Within HSE06, LiBO2 (space group I-42d) is found to have a calculated min. direct gap of 9.29 eV. As measured, LiBO2 (P21/c) has an optical gap of 7.56 eV (vacuum-UV transmission cutoff).

BaAg3P (space group P3m1) was studied in r2SCAN, where its D_calc equals 7.16 g/cm³, its energy above the convex hull of competing phases equals 33 meV per atom, its E_coh equals 3.31 eV atom⁻¹ and its electronic DOS g(EF) equals 0.13 per eV per atom.

PdO2 (space group Pbcn) (no spin) was studied in r2SCAN, where its formation energy from the elements equals -0.43 eV atom⁻¹.

hexagonal Cu1 Ir2 O5 (space group P63/mmc, no. 194) was studied in r2SCAN, where its formation energy from the elements equals -0.61 eV atom⁻¹.

monoclinic ordered AlTa0.25Nb0.75O4 (space group P2, no. 3) was studied in r2SCAN, where its shear elastic modulus equals 99 GPa and its Young's modulus equals 259 GPa.

A (0001) slab of rhombohedral Fe8 Si1 (space group R-3, no. 148) was studied in r2SCAN, where its vacuum work function equals 3.74 eV.

tetragonal Ge5 Pt5 Ta4 (space group I-4, no. 82) was studied in r2SCAN, where its average volume per atom equals 19.3 Å3/atom.

Within r2SCAN+rVV10, triclinic O5 Si1 Sn1 Zn1 (space group P-1, no. 2) is found to have an average volume per atom of 11.7 Å3/atom.

Within r2SCAN+U+rVV10, monoclinic Cr1 F7 Mo1 (space group P21, no. 4) is found to have an average volume per atom of 13.2 Å3/atom.

Within r2SCAN, tetragonal Bi1 O2 Zr2 (space group I4/mmm, no. 139) is found to have a D_calc of 8.63 g/cm³, an energy above the convex hull of competing phases of 67 meV per atom, an E_coh of 6.24 eV atom⁻¹ and an electronic DOS g(EF) of 0.30 per eV per atom.

Within r2SCAN+U, orthorhombic F5 Fe1 Mn1 (space group Pnma, no. 62) is found to have a formation energy from the elements of -2.76 eV atom⁻¹.

Within r2SCAN, orthorhombic Ca3 In1 P4 Ru1 (space group Cmc21, no. 36) is found to have a total magnetic moment per atom of 0.00 Bohr magnetons per atom.

triclinic Bi3 Ni1 O6 (space group P-1, no. 2) was studied in r2SCAN+U+rVV10, where its total magnetic moment per atom equals 0.00 Bohr magnetons per atom.

Na4CuO3 (space group Cm) (start: HSE06) was studied in spin-polarised G₀W₀@HSE06 (with r2SCAN+U's spin-orbit coupling added), where its G0W0(HSE06) quasiparticle gap including SOC equals 4.10 eV, its conduction band edge spin splitting (HSE06+G0W0 with SOC) equals 0.00 eV and its E(lowest empty d) − E_CBM (G₀W₀/HSE06 + SOC) equals 0.07 eV.

YMn2Fe2Al8 (space group Fmmm) was studied in r2SCAN, where its average volume per atom equals 15.1 Å3/atom.

Within HSE06, KLiTl3Lu3Cd3ZnMn2S13 (space group P3m1) is found to have a calculated min. direct gap of 2.21 eV.

monoclinic Ba1 Cr2 Te4 (space group P21/m, no. 11) was studied in r2SCAN (remark: the magnetic order is undecided), where its maximum on-site magnetic moment equals 3.21 μB, its magnetization equals 0.00 T and its ferromagnetic stabilization energy relative to the lowest competing magnetic order equals -1 meV per magnetic atom.

Within r2SCAN, cubic Co4 Hf1 Mn3 (space group Im-3m, no. 229) is found to have a D_calc of 9.51 g/cm³, an energy above the convex hull of competing phases of 44 meV per atom, an E_coh of 4.59 eV atom⁻¹ and an electronic DOS g(EF) of 0.56 per eV per atom.

Within r2SCAN+rVV10, trigonal Ga1 Sb2 Sc1 (space group P3m1, no. 156) is found to have a formation energy from the elements of -0.60 eV atom⁻¹.

Within r2SCAN+rVV10, orthorhombic S5 Zn3 Zr1 (space group Pmn21, no. 31) (no spin) is found to have a D_calc of 4.11 g/cm³ and an E_coh of 4.16 eV atom⁻¹.

Within r2SCAN, orthorhombic C1 Mn1 V1 (space group Pna21, no. 33) is found to have an average volume per atom of 10.5 Å3/atom.

Within HSE06, rhombohedral Al1 Cu3 La1 O12 Tc3 (space group R-3, no. 148) is found to have a total magnetic moment per atom of 0.30 Bohr magnetons per atom.

trigonal Al1 Ga1 O4 Zn1 (space group P3m1, no. 156) was studied in r2SCAN, where its D_calc equals 5.22 g/cm³, its energy above the convex hull of competing phases equals 196 meV per atom and its E_coh equals 5.01 eV atom⁻¹.

Within r2SCAN, trigonal Al3 Ge3 Ni1 (space group P-3m1, no. 164) is found to have an average volume per atom of 19.1 Å3/atom.

Within r2SCAN+rVV10, monoclinic C1 Pt1 (space group P21/m, no. 11) is found to have a calculated band gap of 0.00 eV.

Within r2SCAN, cubic Cr7 Ge1 (space group Im-3m, no. 229) is found to have a total magnetic moment per atom of 0.27 Bohr magnetons per atom.

Within r2SCAN, orthorhombic Ga2 Mn1 Mo1 Ru3 Ti1 (space group Cmme, no. 67) is found to have a maximum on-site magnetic moment of 3.17 μB, a magnetization of 0.00 T, an abs(P(EF)) of 0.00 % and a ferromagnetic stabilization energy relative to the lowest competing magnetic order of -73 meV per magnetic atom.

rhombohedral Mg1 O3 Si1 (space group R-3, no. 148) (no spin) was studied in r2SCAN, where its calculated band gap equals 4.81 eV. In the lab, Mg1 O3 Si1 (enstatite, Pbca) shows a band gap of 8.8 eV (300 K, normal-incidence specular reflectance).

Within r2SCAN, isokite (CaMg(PO4)F) is found to have a total magnetic moment per atom of 0.00 Bohr magnetons per atom.

Within r2SCAN, monoclinic C2 Fe1 La1 (space group Cc, no. 9) is found to have a D_calc of 6.50 g/cm³, an energy above the convex hull of competing phases of 41 meV per atom, an E_coh of 6.16 eV atom⁻¹ and an electronic DOS g(EF) of 0.05 per eV per atom.

Within r2SCAN, monoclinic C1 Ga5 (space group P2/m, no. 10) is found to have a total magnetic moment per atom of 0.00 Bohr magnetons per atom.

monoclinic Na1 Ni4 O8 (space group C2/m, no. 12) was studied in r2SCAN (remark: the magnetic order is undecided), where its ferromagnetic stabilization energy relative to the lowest competing magnetic order equals 4 meV per magnetic atom.